Computed values

DFT-r2SCAN predicts that neutral arsenic on the lead site (As(Pb)) (3-fold site) in Pb2AsI (R3m) (calculated in a cell of 28 atoms) has a density of states within about 0.4 eV of the Fermi level of 0.175 states/eV per atom. HSEsol predicts that an ordered Mg0.5Cd0.5O(010) slab (Pmmn) (4.5-Å-thick slab) has a computed smallest direct gap of 2.909 eV. DFT-HSE06 predicts that ordered In1.5Ga0.5ScP3 (C222) has an onset of strong absorption (10 per μm) of 2.975 eV, a reflectance at 589 nm of 27.29 %, a refractive index at 589 nm of 3.187, an extinction coefficient at 589 nm of 0.000, a refractive index at 193 nm of 1.667 and an extinction coefficient at 193 nm of 1.791. PBE0 predicts that Cs4CdFeF8 (Cmmm) has a magnetic moment of 0.29 μB/atom. HSEsol predicts that Cs2NaCrF6 (Fm-3m) has a largest spin moment on one atom of 2.591 μB. Measurements on SnSe (orthorhombic (GeS-type, Pnma)) find an ionisation energy of 4.92 eV ((100) face, XPS secondary cut-off). DFT-HSE06 predicts that an ultrathin sheet of α-tin(II) selenide (1-layer) has an ionization potential of 4.73 eV. DFT-HSE06 predicts that La3Pt2AuIn3 (P-62m) has a volume of 24.4 Å³/atom. DFT-r2SCAN gives a Sr3Cd2P4(010) slab (C2/m) (6.4-Å-thick slab) (remark: doubtful: the cells may differ in a second way, such as a distortion that only some of them made, so their differences needn't come from the stated change) an electron affinity of 3.26 eV. MN15 predicts that Ga3Al2N2P3 (Cm) has a computed widest gap near the Fermi level of 2.288 eV and a computed gap between filled and empty levels of 2.288 eV. MGGAC predicts that sulfur on the nitrogen site (S(N)) (4-fold site) in Li3H3N2 (Pm) (substitution level 1/8) (remark: doubtful) has a computed widest gap near the Fermi level of 2.139 eV. WC gives chlorine on the fluorine site (Cl(F)) in cubic rubidium hexafluorotitanate(IV) (Fm-3m) (substitution level 1/24) a computed widest gap near the Fermi level of 3.915 eV and a computed gap between filled and empty levels of 3.915 eV. DFT-r2SCAN predicts that S substituting for B (10-fold site) in Mo5B3 (Fmmm) (1 in 12) has a density of states within about 0.4 eV of the Fermi level of 0.532 states/eV per atom. DFT-r2SCAN gives Cd substituting for Zn (site 1 of 3) in Cu6Zn3Sn3S8Se4 (Cm) (1 in 6) a substitution energy of 0.36 eV. SevenNet-0 (machine-learned potential) gives a La5NS4(010) slab (R-3m) (7.9-Å-thick slab) a surface energy of 0.76 J/m2. DFT-PBEsol predicts that a GdCoSi3(100) slab (I4mm) (4.0-Å-thick slab) has a density of states within about 0.2 eV of the Fermi level of 0.840 states/eV per atom, a spin polarisation near the Fermi level of -2.34 % and a largest spin moment on one atom of 6.951 μB. BLYP gives a neutral iridium monovacancy (V(Ir)) (site 1 of 2) in Ir3Rh5 (Pmm2) (32-atom supercell, Rh-rich conditions) (remark: doubtful: it includes the strain energy of another functional's geometry) a formation energy of 0.74 eV. DFT (LDA) gives KAuCl2 (C2/m) (remark: doubtful: it includes the strain energy of another functional's geometry) a formation energy of -1.10 eV/atom. EV93 predicts that sulfur on the chlorine site (S(Cl)) in Rb2AuCl (R-3m) (substitution level 1/7) has a net spin moment of the cell of 1.006 μB. DFT-r2SCAN gives thallium on the mercury site (Tl(Hg)) in ordered Hg0.5Zn0.5SnSb2 (I-4) (with 20% thallium) a lattice constant a of 6.452 Å, a lattice constant c of 12.90 Å, a mean distance from the doped site to its 4 nearest neighbours of 2.897 Å and a change in volume per atom of 1.114 %. DFT-r2SCAN predicts that a K2AgVCl6(10-10) slab (P-3m1) (17.8-Å-thick slab) has an ionization potential of 5.28 eV. DFT-HSE06 predicts that an Al3PAs2(10-10) slab (P63mc) (3.4-Å-thick slab) has a surface energy of 0.61 J/m2. SOGGA predicts that the (100) surface of LaPdNiGe2 (P4/nmm) (6.3 Å film) has a surface energy of 1.49 J/m2. DFT-r2SCAN predicts that a BeZn4S5(11-20) slab (R3m) (3.7-Å-thick slab) has an ionization potential of 6.52 eV. SG4 predicts that Y3Sn2Ge2 (Cmcm) has a density of states within about 0.4 eV of the Fermi level of 0.386 states/eV per atom and an energy of mixing from Y3Ge4 and Y3Sn4 in the Cmcm structure of -3.286 meV/atom. DFT (LDA) predicts that a neutral Sb vacancy (next to 2 Al and 2 In) in In3Al2Sb5 (I-4m2) (30-atom cell) (remark: doubtful) has a net spin moment of the cell of 0.000 μB and a largest spin moment on one atom of 0.000 μB. DFT-r2SCAN gives silver on the titanium site (Ag(Ti)) (site 1 of 2) in hexagonal barium titanium oxide (substitution level 1/6) a net spin moment of the cell of 1 μB and a largest spin moment on one atom of 0.393 μB. DFT-r2SCAN gives phosphorus on the carbon site (P(C)) in Hf2CSb (R-3m) (substitution level 1/7) a substitution energy of -0.12 eV. DFT-HSE06 gives the (010) face of AGS (AgGaS2) (Pna21) (7.9-Å-thick slab) a mean distance to the nearest neighbour of 2.298 Å, a distance between the film's outermost nuclei of 7.000 Å and a shortest distance between two atoms of 2.147 Å. r²SCAN+rVV10 predicts that an AuCuSeS3(001) slab (P21/m) (15.3-Å-thick slab) has an electron affinity of 4.63 eV. HISS predicts that an ultrathin sheet of ScTeI (Pmmn) (3-layer stack) has a computed smallest direct gap of 1.841 eV and a hole mass (harmonic mean over directions) of 0.270 m_e. DFT-r2SCAN gives cobalt on the manganese site (Co(Mn)) (site 4 of 4) in HfTa3Mn8 (P3m1) (with 4.17% cobalt) (remark: doubtful) a largest spin moment on one atom of 2.758 μB. PET-OMAD-S (machine-learned potential) predicts that a neutral Pd vacancy (site 1 of 2) in Nb12Pd3In (Pmmm) (32-atom cell, from the pure elements) has a formation energy of 3.48 eV.